Simulation summary

- La3WO6(BO3) (P6_3, #173), at 300 kelvin: DFT-r2SCAN lattice thermal conductivity within one 100 nm grain (a) 1.0 W/(m K), lattice thermal conductivity within one 100 nm grain (b) 1.0 W/(m K), lattice thermal conductivity within one 100 nm grain (c) 1.3 W/(m K)
- LiMgN (Pnma, #62), at 600 kelvin: DFT-r2SCAN median free path (heat carriers) 8.3 nm, median speed (heat carriers) 5.4 km/s, median lifetime (heat carriers) 1.2 ps
- double perovskite Ba2ErSbO6, at 300 kelvin: DFT-r2SCAN median free path (heat carriers) 10 nm, median speed (heat carriers) 2.8 km/s, median lifetime (heat carriers) 4.8 ps
- Zn2SnO4 (Cmmm, #65): DFT-r2SCAN (remark: without LO-TO splitting) highest zone-center phonon frequency 660 cm⁻¹ [experiment: Zn2SnO4 (inverse spinel, Fd-3m): highest zone-centre phonon 667 cm⁻¹ (ceramic, 300 K, Raman spectroscopy)]